- SrMgS2O8 (R-3), F substituting for O (3-fold site), 1 in 24: BEEF-vdW calculated maximum bandgap in the neighbourhood of the Fermi energy 3.661 eV, calculated highest occupied to lowest unoccupied eigenvalue gap 1.205 eV
- trigonal Cd3Mg2S6Zn (P3m1, no. 156), substitutional indium on the cadmium site (site 1 of 3), 1-in-12 replacement: hybrid DFT (HSE06) calculated maximum bandgap in the neighbourhood of the Fermi energy 1.980 eV, calculated highest occupied to lowest unoccupied eigenvalue gap 0.000 eV
- Ga2AsSb (P1), Cd substituting for Ga (site 4 of 4), 1 in 16: hybrid DFT (HSE06) calculated maximum bandgap in the neighbourhood of the Fermi energy 0.365 eV, calculated highest occupied to lowest unoccupied eigenvalue gap 0.000 eV; vs experiment: undoped GaAs0.5Sb0.5 (alloy, F-43m): band gap = 0.81 eV
- tetragonal As3Cd2CsMg2 (P4mm, no. 99), neutral missing cadmium atom, calculated in a cell of 32 atoms: DFT (r2SCAN) calculated maximum bandgap in the neighbourhood of the Fermi energy 1.359 eV, calculated highest occupied to lowest unoccupied eigenvalue gap 0.000 eV
- monoclinic Ga2HgSe2Te2 (C2, no. 5): DD-r²SCANH calculated maximum bandgap in the neighbourhood of the Fermi energy 1.605 eV, calculated highest occupied to lowest unoccupied eigenvalue gap 1.605 eV
- ilmenite NiO3Ti, substitutional strontium on the titanium site, 1-in-8 replacement: hybrid DFT (HSE06) (remark: not the ground state) calculated maximum bandgap in the neighbourhood of the Fermi energy 1.645 eV, calculated highest occupied to lowest unoccupied eigenvalue gap 0.396 eV, net μ_spin per cell 14 μB, maximum site-projected spin moment 1.722 μB
- hexagonal AgF2Na (P63/mmc, no. 194), substitutional potassium on the sodium site, 1-in-8 replacement: PBEsol+D3(BJ) calculated maximum bandgap in the neighbourhood of the Fermi energy 1.234 eV, calculated highest occupied to lowest unoccupied eigenvalue gap 1.234 eV
- orthorhombic Ba3O9Ti2Zr (Amm2, no. 38): DD-PBE0 calculated maximum bandgap in the neighbourhood of the Fermi energy 4.524 eV, calculated highest occupied to lowest unoccupied eigenvalue gap 4.524 eV
- rhombohedral O3Te (R-3c, no. 167), substitutional lutetium on the tellurium site, 25% Lu-doped: DFT (PBEsol) calculated maximum bandgap in the neighbourhood of the Fermi energy 1.031 eV, calculated highest occupied to lowest unoccupied eigenvalue gap 0.000 eV; vs experiment: undoped O3Te (VF3-type rhombohedral (phase I, beta-O3Te), R-3c): band gap = 3.25 eV (powder)
- Cd4Hg2Se3Te3 (P3m1), neutral Te interstitial, 36-atom cell: hybrid DFT (HSE06) calculated maximum bandgap in the neighbourhood of the Fermi energy 0.735 eV, calculated highest occupied to lowest unoccupied eigenvalue gap 0.735 eV
- HgZn6Te7 (P1): hybrid DFT (HSE06) calculated maximum bandgap in the neighbourhood of the Fermi energy 1.752 eV, calculated highest occupied to lowest unoccupied eigenvalue gap 1.752 eV
- cubic CaF2 (Fm-3m, no. 225), substitutional oxygen on the fluorine site, 12.5% O-doped: sX-LDA (remark: doubtful: the cell's symmetry or starting geometry may have kept it from a lower structure) calculated maximum bandgap in the neighbourhood of the Fermi energy 5.601 eV, calculated highest occupied to lowest unoccupied eigenvalue gap 0.000 eV; vs experiment: undoped CaF2 (Fm-3m): band gap = 11.6 eV
- rhombohedral Bi2Se3 (R-3m): HSE06+D3(BJ) calculated maximum bandgap in the neighbourhood of the Fermi energy 0.867 eV, calculated highest occupied to lowest unoccupied eigenvalue gap 0.867 eV; vs experiment: band gap = 0.2 eV (trigonal layered, optical measurement)
- monoclinic GeO8P2Sr (C2/c, no. 15), neutral phosphorus self-interstitial, calculated in a cell of 48 atoms: DFT (r2SCAN) (remark: doubtful) calculated maximum bandgap in the neighbourhood of the Fermi energy 1.653 eV
- tetragonal Be2CuGaSe4 (I-42m, no. 121): DFT (LDA) calculated maximum bandgap in the neighbourhood of the Fermi energy 1.401 eV, calculated highest occupied to lowest unoccupied eigenvalue gap 1.401 eV
- triclinic GeSe6Ti (P-1, no. 2), substitutional zirconium on the titanium site, 1-in-4 replacement: M05-2X calculated maximum bandgap in the neighbourhood of the Fermi energy 2.874 eV, calculated highest occupied to lowest unoccupied eigenvalue gap 2.874 eV